DFT results

Experiment gives ZnGa2Se4 (I-4) a band gap of 2.2 eV (defect chalcopyrite, 298 K, approximate). HSE06 gives defect chalcopyrite ZnGa2Se4 in I-4, tetragonal a theoretical energy band gap of 2.52 eV.
HSE06 predicts that orthorhombic Rb2HfSe3 in Cmcm, orthorhombic has a theoretical energy band gap of 2.29 eV.
HSE06 predicts that orthorhombic AgSbI4 in Imma, orthorhombic has a theoretical energy band gap of 1.74 eV.
r2SCAN predicts that cubic CuGaGe in F-43m, cubic has a theoretical energy band gap of 0.00 eV.
r2SCAN+rVV10 gives monoclinic AlWO4 in C2/m, monoclinic a theoretical energy band gap of 1.41 eV.
r2SCAN+rVV10 gives trigonal Ba3Mn2Cd4Sb6 in P-3m1, trigonal a theoretical energy band gap of 0.33 eV.
HSE06 gives orthorhombic Ba2LaVO6 in Cmc21, orthorhombic a theoretical energy band gap of 4.32 eV.
Measurements on In2O3 (Ia-3) find an optical gap of 3.7 eV (roughly, the onset of strong absorption, above a weak onset, at an unstated temperature). HSE06 predicts that trigonal In2O3 in P-3m1, trigonal has a theoretical energy band gap of 2.25 eV.
HSE06 gives triclinic SnICl2 in P-1, triclinic a theoretical energy band gap of 2.58 eV.
HSE06 predicts that monoclinic Ca5(BO3)3F in Cm, monoclinic has a theoretical energy band gap of 6.04 eV.
HSE06 predicts that orthorhombic GaSiP in Imm2, orthorhombic has a theoretical energy band gap of 1.71 eV.
PBEsol gives tetragonal Na4AlGe in P4/nmm, tetragonal a theoretical energy band gap of 0.00 eV.
HSE06 predicts that cubic Li2CaC in Fm-3m, cubic has a theoretical energy band gap of 1.22 eV.
HSE06 gives rhombohedral NaSbF6 in R-3, rhombohedral a theoretical energy band gap of 7.77 eV.
In experiments on Ga2Se3 (phase not stated), the band gap is 2.0 eV. HSE06 predicts that rhombohedral Ga2Se3 in R3m, rhombohedral has a theoretical energy band gap of 1.65 eV.
HSE06 predicts that triclinic MnBr3 in P-1, triclinic has a theoretical energy band gap of 1.57 eV.